Calculations on monoclinic Ga$_2$Al$_3$As$_5$ [Cm] (4 GPa) with r2SCAN (remark: without LO-TO splitting) yield a highest optical phonon frequency at Γ of 392 cm-1. With r2SCAN, we obtain for tetragonal MgCdSn$_2$As$_4$ [I-4] (remark: without LO-TO splitting) a highest optical phonon frequency at Γ of 287 cm-1. With SOGGA11, we obtain for CuAl3 [Pm-3n] (remark: without LO-TO splitting) a highest optical phonon frequency at Γ of 450 cm-1. With HSE06, we obtain for γ-CuBr [F-43m] (remark: without LO-TO splitting) a highest optical phonon frequency at Γ of 125 cm-1. Measurements on CuBr (F-43m) find a highest zone-centre phonon of 135 cm⁻¹ (77 K, inelastic neutron scattering). With PBEsol, we obtain for L12 TiCo$_3$ [Pm-3m] (ε$_{biax}$ = -3.6% in the (111) plane, all other strains zero) (remark: doubtful: the cells may be in different spin or electronic states, so their differences needn't come from the stated change; without LO-TO splitting) a highest optical phonon frequency at Γ of 334 cm-1. Calculations on monoclinic Ag$_2$Ga$_2$S$_3$Te [C2] (under biaxial strain of +1.5% in the (010) plane) with PET-OMat-S (machine-learned potential) (remark: without LO-TO splitting) yield a highest optical phonon frequency at Γ of 310 cm-1. Calculations on rhombohedral ZnHg$_3$Te$_4$ [R3m] (keeping the ZnCd$_3$Te$_4$ lattice) with SevenNet-0 (machine-learned potential) (remark: without LO-TO splitting) yield a highest optical phonon frequency at Γ of 154 cm-1. With PET-MAD-S 1.6 (machine-learned potential), we obtain for the Ga-Al-Bi compound Ga6AlBi7 [R3m] (remark: without LO-TO splitting) a highest optical phonon frequency at Γ of 291 cm-1. Calculations on monoclinic Ag$_2$HgGeSSe$_3$ [Cm] (ε$_{biax}$ = +1% in the (001) plane, all other strains zero) with PBEsol (remark: without LO-TO splitting) yield a highest optical phonon frequency at Γ of 329 cm-1. Calculations on rhombohedral Ti$_3$Mo$_3$Au$_2$ [R32] with PBEsol (remark: without LO-TO splitting) yield a highest optical phonon frequency at Γ of 293 cm-1. With PBEsol, we obtain for monoclinic Zn$_2$Cd$_3$SeS$_4$ [Cm] (remark: without LO-TO splitting) a highest optical phonon frequency at Γ of 314 cm-1. With PET-OMat-S (machine-learned potential), we obtain for Zr5In [Cmmm] (remark: without LO-TO splitting) a highest optical phonon frequency at Γ of 178 cm-1. Calculations on LaAuSO2 [P21] with PBEsol (remark: without LO-TO splitting) yield a highest optical phonon frequency at Γ of 573 cm-1. With PBEsol, we obtain for tetragonal MgHgSn$_2$P$_4$ [I-4] (uniaxial strain ε = -1.6% along [001]) (remark: without LO-TO splitting) a highest optical phonon frequency at Γ of 362 cm-1. Calculations on NiFe [Cmmm] with MEAM (force field) (remark: without LO-TO splitting) yield a highest optical phonon frequency at Γ of 272 cm-1. Calculations on epsilon-InSe (uniaxial strain ε = -3% along [0001]) with r2SCAN+D3(BJ) (remark: without LO-TO splitting) yield a highest optical phonon frequency at Γ of 229 cm-1. As measured, unstrained InSe (P-6m2) has a highest zone-centre phonon of 226 cm⁻¹ (Raman scattering). Calculations on Ti3RePt2 [P4/mmm] with HSE06 (remark: without LO-TO splitting) yield a highest optical phonon frequency at Γ of 319 cm-1. With SevenNet-l3i5 (machine-learned potential), we obtain for rhombohedral CdPtH$_6$ [R-3] (remark: without LO-TO splitting) a highest optical phonon frequency at Γ of 1796 cm-1. With MACE-MPA-0 (machine-learned potential), we obtain for orthorhombic La$_2$Au$_3$Cu [Pmm2] (remark: without LO-TO splitting) a highest optical phonon frequency at Γ of 170 cm-1. Calculations on ScHfN [P3m1] with PET-OMAD-S (machine-learned potential) (remark: without LO-TO splitting) yield a highest optical phonon frequency at Γ of 530 cm-1. With PBEsol, we obtain for trigonal Ga$_4$PAsSb$_2$ [P3m1] (remark: without LO-TO splitting) a highest optical phonon frequency at Γ of 346 cm-1. With HSE06, we obtain for trigonal SrZrP$_2$O$_8$ [P-3] (remark: without LO-TO splitting) a highest optical phonon frequency at Γ of 1234 cm-1. Calculations on orthorhombic Ti$_2$Pd$_2$LiAg [Amm2] with PBEsol (remark: without LO-TO splitting) yield a highest optical phonon frequency at Γ of 468 cm-1. With r2SCAN+D3(BJ), we obtain for monoclinic Zr$_3$S$_2$SeTe$_3$ [Cm] (6 GPa) (remark: without LO-TO splitting) a highest optical phonon frequency at Γ of 330 cm-1. With r2SCAN, we obtain for In2SbAsS6 [Pmn21] (remark: without LO-TO splitting) a highest optical phonon frequency at Γ of 380 cm-1. With rev-vdW-DF2, we obtain for Ir2CdAl [P4/mmm] (remark: without LO-TO splitting) a highest optical phonon frequency at Γ of 334 cm-1. With PBEsol, we obtain for orthorhombic Ca$_2$Mg$_2$Au$_4$AlGa [C222] (under biaxial strain of -3% in the (010) plane) (remark: without LO-TO splitting) a highest optical phonon frequency at Γ of 349 cm-1. With PBEsol, we obtain for monoclinic ZrNbTi$_2$Si$_4$ [Pm] (remark: without LO-TO splitting) a highest optical phonon frequency at Γ of 449 cm-1. With SevenNet-0 (machine-learned potential), we obtain for tetragonal CaGaInS$_4$ [P4/nbm] (remark: without LO-TO splitting) a highest optical phonon frequency at Γ of 356 cm-1. Calculations on tetragonal CuAgB$_2$S$_4$ [I-4] with r2SCAN (remark: without LO-TO splitting) yield a highest optical phonon frequency at Γ of 646 cm-1. Calculations on orthorhombic Hf$_2$MoN [Immm] with r2SCAN (remark: without LO-TO splitting) yield a highest optical phonon frequency at Γ of 714 cm-1. Calculations on Hf4Mo [I4/m] with MACE-MPA-0 (machine-learned potential) (remark: without LO-TO splitting) yield a highest optical phonon frequency at Γ of 131 cm-1.